Simulation summary

With DFT-HSE06, we obtain for AuCs2Br4 (Cmmm, no. 65) a calculated direct band gap of 0.84 eV.

Calculations on ScNaS2 (R-3m, no. 166) with DFT-PBE yield a calculated direct band gap of 2.44 eV.

Calculations on Fe2LiNaCl6 (Pmn21, no. 31) with DFT-HSE06 yield a calculated direct band gap of 3.79 eV.

With DFT-HSE06, we obtain for RbLuW2O8 (C2/c) a calculated direct band gap of 5.16 eV, a calculated band gap with SOC of 5.08 eV and a density of 7.92 g/cm3.

With DFT-HSE06, we obtain for NbCrMg2O6 (R3, no. 146) a calculated direct band gap of 4.12 eV.

With DFT-HSE06, we obtain for ilmenite-type NbLiO3 a calculated direct band gap of 5.61 eV and a density of 4.41 g/cm3. In experiments on NbLiO3 (R3c), the smallest direct gap is 3.8 eV (single crystal, optical absorption) and the density is 4.64 g/cm³ (298 K).

Calculations on BaSrHf2O6 (Cmcm) with DFT-HSE06 yield a calculated direct band gap of 5.44 eV.

Calculations on Ag2TeI6 (P-31m, no. 162) with DFT-r2SCAN yield a calculated direct band gap of 1.04 eV.

With DFT-HSE06, we obtain for RbAlSe2O8 (C2/m, no. 12) a calculated direct band gap of 5.99 eV.

Calculations on Cu2SrSiTe4 (I-42m, no. 121) with HSEsol yield a calculated direct band gap of 0.83 eV, a density of 5.55 g/cm3 and a formation energy ΔEcp relative to the most competing phases of 76 meV atom⁻¹.

Calculations on PdLa6I10 (P-1, no. 2) with DFT-HSE06 yield a calculated direct band gap of 0.31 eV.

Calculations on AuCuK2Br6 (P21/c, no. 14) with DFT-HSE06 yield a calculated direct band gap of 0.88 eV.

Calculations on AgBa3NaTe3 (Pm-3m, no. 221) with DFT-HSE06 yield a calculated direct band gap of 1.61 eV.

With DFT-HSE06, we obtain for Na2Se (P-62m) a calculated direct band gap of 2.36 eV.

Calculations on HfCaO3 (R3c, no. 161) with DFT-HSE06 yield a calculated direct band gap of 6.43 eV, a density of 6.79 g/cm3 and a formation energy ΔEcp relative to the most competing phases of 12 meV atom⁻¹.

With DFT-PBE, we obtain for MgS2O7 (P-1, no. 2) a calculated direct band gap of 5.51 eV.

Calculations on antiperovskite Ca3SbN with r2SCAN+rVV10 yield a calculated direct band gap of 0.70 eV.

Calculations on MgTaO2N (P-1) with DFT-HSE06 yield a calculated direct band gap of 4.43 eV, a density of 7.41 g/cm3 and a formation energy ΔEcp relative to the most competing phases of 79 meV atom⁻¹.

With DFT-r2SCAN, we obtain for MnSe (Pm-3n) a calculated direct band gap of 1.27 eV. Experiment gives MnSe (F-43m) a band gap of 3.4 eV (film).

With DFT-HSE06, we obtain for Sr2BN5 (P4/mmm, no. 123) a calculated direct band gap of 3.40 eV.

With DFT-HSE06, we obtain for Sn4AuRb5 (I-4, no. 82) a calculated direct band gap of 1.11 eV.

With r2SCAN+rVV10, we obtain for KHSO5·H2O (C2/c) a calculated direct band gap of 5.46 eV.

Calculations on CuHf2N3 (R-3m) with DFT-HSE06 yield a calculated direct band gap of 2.65 eV.

Calculations on Nb3Ra2RbO10 (Cmc21, no. 36) with DFT-HSE06 yield a calculated direct band gap of 4.68 eV, a calculated band gap with SOC of 4.07 eV, a density of 6.49 g/cm3 and a formation energy ΔEcp relative to the most competing phases of 28 meV atom⁻¹.